Calculated properties

TiRuO₃ in R3c | r2SCAN meta-GGA | density: 6.367 g/cm³ | mean distance to the nearest neighbour: 1.962 Å | lattice constant a: 4.880 Å | lattice constant c: 14.94 Å | mean distance from Ti to its 6 nearest neighbours: 2.024 Å
TiSiGe in F222, (110) surface plane, 8.5 Å film | r2SCAN meta-GGA | work function: 4.01 eV
SnSi2Ge3 in P3m1, neutral Ge-on-Si antisite (site 2 of 2), 24-atom cell | DFT (PBE) | mean outward shift of the defect site's first shell of neighbours: 0.041 Å | largest shift of a host atom: 0.047 Å
Mg₃As₂ in Pn3̄m | SCAN | energy of formation: -0.57 eV/atom; vs observed: Mg3As2 (phase not stated): formation enthalpy = -440 kJ/mol (298 K, Knudsen effusion mass spectrometry)
CuInPI in I212121, Pd substituting for Cu, 25% Pd | r2SCAN+D3(BJ)+SOC | computed gap between filled and empty levels: 0.000 eV
CuPt-ordered Ga2PAs in R3m, (11-20) surface, 5.9 Å film | HSE06@PBE | computed smallest direct gap: 1.147 eV; vs observed: GaP0.5As0.5 (alloy, F-43m): smallest direct gap = 2.04 eV (polycrystal, 1e+17 carriers per cm³, 300 K, electroreflectance)
RhPt in R3̄m, Ni_Pt, 6.25% Ni | r2SCAN meta-GGA | density of states within about 0.4 eV of the Fermi level: 1.536 states/eV per atom
TiNbO₄ in Cmmm | optB88-vdW | volume: 11.3 Å³/atom
Lu₃AlO₆ in R3̄ | DFT (PBEsol) | elastic constant C33: 227.9 GPa | elastic constant C44: 72.05 GPa | Poisson's ratio (Hill average): 0.306 | longitudinal speed of sound in a polycrystal: 5.591 km/s | transverse speed of sound in a polycrystal: 2.956 km/s | elastic Debye temperature: 426.6 K
wurtzite GaP in P63mc, (10-10) surface, 13.3 Å film | HSE06@PBE | computed smallest direct gap: 2.229 eV; vs observed: GaP (P63mc): band gap = 2.19 eV (nanostructure, film, 10 K, photoluminescence excitation)
Al₂MnCu in P4/mmm, (110) surface plane, 7.9 Å film | r2SCAN meta-GGA | density of states within about 0.2 eV of the Fermi level: 0.406 states/eV per atom | spin polarisation near the Fermi level: -29.65 % | largest spin moment on one atom: 3.429 μB
Ta₂Si in Ibam, under -1% of biaxial strain in the (100) plane | DFT-LDA | lattice constant a: 6.032 Å | lattice constant b: 6.153 Å | lattice constant c: 4.959 Å
NiPO₃ in C2/m | rev-vdW-DF2 (remark: not the ground state) | largest spin moment on one atom: 1.547 μB
SiO2 in P1, N substituting for O (site 5 of 8), 6.25% N | PBE0@PBE | computed widest gap near the Fermi level: 3.625 eV | computed gap between filled and empty levels: 3.461 eV | net spin moment of the cell: 1 μB | largest spin moment on one atom: 0.278 μB; vs observed: undoped SiO2 (quartz, P3121): band gap = 9.0 eV (approximate)
Zr₂TiN₃ in I4/mmm, (001) surface plane, 20.3 Å film | r2SCAN+rVV10 (remark: doubtful: it includes the strain energy of another functional's geometry) | surface energy: 1.56 J/m2
pyrite FeS₂ in Pa3̄, (001) surface plane, 5.3 Å film | DFT (PBEsol) (remark: doubtful) | surface energy: 1.34 J/m2
Ga₂NAs in P3m1, (112̄0) surface plane, 3.6 Å film | DFT (PBE) | electron affinity: 3.26 eV
ordered InP₀.₈As₀.₂ in I4̄m2, (100) surface plane, 8.5 Å film | DFT (PBE) | mean distance to the nearest neighbour: 2.566 Å | distance between the film's outermost nuclei: 7.003 Å | shortest distance between two atoms: 2.544 Å
HfTiS₂Se₂, 2D form | r2SCAN meta-GGA | electron affinity: 5.51 eV
Hf3SSe4Te in P3m1 | r2SCAN meta-GGA | density of states within about 0.4 eV of the Fermi level: 0.114 states/eV per atom
half-Heusler ZrCoSb, S_Sb, 1 in 8 | r2SCAN meta-GGA | computed widest gap near the Fermi level: 1.175 eV | computed gap between filled and empty levels: 0.000 eV
TiMoCo in Ima2, (010) surface, 11.7 Å film | DFT-LDA | work function: 3.43 eV
MoPt, (100)-oriented slab, about 9 Å thick ({0001} on the underlying hexagonal axes) | DFT (PBEsol) | density of states within about 0.2 eV of the Fermi level: 0.951 states/eV per atom
MgZn₅O₆ in R3, Cl_O (site 4 of 4), 16.7% Cl | r2SCAN meta-GGA | computed widest gap near the Fermi level: 1.809 eV | computed gap between filled and empty levels: 0.000 eV